| Crystal | Space group | Method | Remark | Result | measured |
|---|---|---|---|---|---|
| RbVCl3 | P63/mmc | HSE06+D3 | - | maximum atomic magnetic moment μ_max 2.41 μB; saturation magnetic polarisation Js 0.00 T; E(lowest non-FM order) − E(FM) -151 meV per magnetic atom | ordered moment = 2.3 μB (for V, extrapolated to 0 K) |
| AlMoO₃ | P6₃/mmc | r2SCAN+U | - | maximum atomic magnetic moment μ_max 1.80 μB; saturation magnetic polarisation Js 0.00 T; E(lowest non-FM order) − E(FM) -77 meV per magnetic atom | - |
| BiCu₄FePbS₆ | Pmc2₁ | r2SCAN meta-GGA | - | maximum atomic magnetic moment μ_max 3.25 μB; saturation magnetic polarisation Js 0.00 T; E(lowest non-FM order) − E(FM) -214 meV per magnetic atom | - |
| BiEuO₄ | Fddd | r2SCAN+rVV10 | the magnetic order is undecided | maximum atomic magnetic moment μ_max 5.95 μB; saturation magnetic polarisation Js 0.00 T; magnitude of the spin polarization at the Fermi level 0.0 % | - |
| AgCuF₅Tl | C2/c | r2SCAN meta-GGA | - | maximum atomic magnetic moment μ_max 0.78 μB; saturation magnetic polarisation Js 0.00 T | - |
| double perovskite CrFeLa₂O₆ | P2₁/c | r2SCAN+U | - | maximum atomic magnetic moment μ_max 3.93 μB; saturation magnetic polarisation Js 0.00 T; E(lowest non-FM order) − E(FM) -110 meV per magnetic atom | - |
| AlLa₃ | P6₃/mmc | r2SCAN meta-GGA | the magnetic order is undecided | maximum atomic magnetic moment μ_max 0.18 μB; saturation magnetic polarisation Js 0.08 T; magnitude of the spin polarization at the Fermi level 0.0 %; E(lowest non-FM order) − E(FM) 3 meV per magnetic atom | - |
| CrGaSe₂ | R-3m | r2SCAN+rVV10 | the magnetic order is undecided | maximum atomic magnetic moment μ_max 3.22 μB; saturation magnetic polarisation Js 0.00 T; magnitude of the spin polarization at the Fermi level 0.0 %; E(lowest non-FM order) − E(FM) -2 meV per magnetic atom | - |
| MnNaO₂ | I4₁/a | GGA-PBE | - | maximum atomic magnetic moment μ_max 3.12 μB; saturation magnetic polarisation Js 0.00 T; E(lowest non-FM order) − E(FM) -46 meV per magnetic atom | MnNaO2 (C2/m): ordered moment = 2.92 μB (for Mn, neutron powder diffraction) |
| CuNiGa4S8 | P1 | r2SCAN meta-GGA | - | maximum atomic magnetic moment μ_max 1.37 μB; saturation magnetic polarisation Js 0.00 T; E(lowest non-FM order) − E(FM) -46 meV per magnetic atom | - |
| Fe₂O₄Sr | P2₁/m | r2SCAN+U | - | maximum atomic magnetic moment μ_max 4.00 μB; saturation magnetic polarisation Js 0.00 T; E(lowest non-FM order) − E(FM) -1 meV per magnetic atom | - |
| Ni₄SnZr | F-43m | r2SCAN meta-GGA | the magnetic order is undecided | maximum atomic magnetic moment μ_max 0.21 μB; saturation magnetic polarisation Js 0.09 T; magnitude of the spin polarization at the Fermi level 24 %; E(lowest non-FM order) − E(FM) 3 meV per magnetic atom | - |
| CuCrSnSe4 | Imma | r2SCAN+rVV10 | - | maximum atomic magnetic moment μ_max 2.91 μB; saturation magnetic polarisation Js 0.00 T; E(lowest non-FM order) − E(FM) -9 meV per magnetic atom | - |
| GeMgMn | F-43m | r2SCAN meta-GGA | - | maximum atomic magnetic moment μ_max 4.13 μB; saturation magnetic polarisation Js 0.00 T; E(lowest non-FM order) − E(FM) -128 meV per magnetic atom | GeMgMn (P4/nmm): ordered moment = 2.9 μB (powder, for Mn, 2 K, neutron diffraction) |
| Mn₂Na₃O₆Sb | C2/m | GGA-PBE | - | maximum atomic magnetic moment μ_max 4.12 μB; saturation magnetic polarisation Js 0.00 T; E(lowest non-FM order) − E(FM) -53 meV per magnetic atom | - |
| CuGaInO₄ | R3m | r2SCAN meta-GGA | the magnetic order is undecided | maximum atomic magnetic moment μ_max 0.69 μB; saturation magnetic polarisation Js 0.15 T; magnitude of the spin polarization at the Fermi level 92 %; E(lowest non-FM order) − E(FM) 1 meV per magnetic atom | - |